Q: What does HSE06+BSE give for scheelite-type yttrium orthovanadate (uniaxially strained by -2% along [001])?
A: The lowest direct exciton binding energy is 0.993 eV, the excitation energy of the lowest-lying bright excitonic state is 3.720 eV and the BSE refractive index at 589 nm is 2.280.
Experimentally, unstrained YVO4 (tetragonal, I41/amd) has a refractive index of 2.1 (single crystal, average index).

Q: What does hybrid DFT (HSE06) give for Cs<sub>2</sub>Ca<sub>2</sub>SbBi (P4mm)?
A: The minimum optical phonon frequency ω<sub>min</sub> at the Γ point (imaginary modes negative) is 40.57 cm-1.

Task: estimate the HISS result for In2ZnHfN4 (Pm).
Answer: volume 14 Å³ per atom

Task: estimate the DFT-PBEsol result for YGaO3 (Pcca).
Answer: volume 12 Å³ per atom

Task: estimate the MACE-MPA-0 (machine-learned potential) result for YNi<sub>2</sub>Al (P6<sub>3</sub>/mmc).
Answer: volume 17 Å³ per atom

Task: estimate the MS0 result for Heusler MnFe<sub>2</sub>Si (ε = +1.5% along [001], all other strain components zero).
Answer: net spin moment 0.8 Bohr magnetons per atom
In the lab, unstrained MnFe2Si (Fm-3m) shows a saturation moment per atom of 0.65 μB (magnetization).

Task: estimate the hybrid DFT (HSE06) result for TiAlN2 (P4/mmm) (remark: doubtful: it includes the strain energy of another functional's geometry).
Answer: E<sub>mix</sub> (ref. AlN and TiN, both Fm-3m) 180.7 meV atom⁻¹

Task: estimate the DFT (LDA) result for Ti2GaAl (Fm-3m).
Answer: computed E<sub>gap</sub> 0.0 eV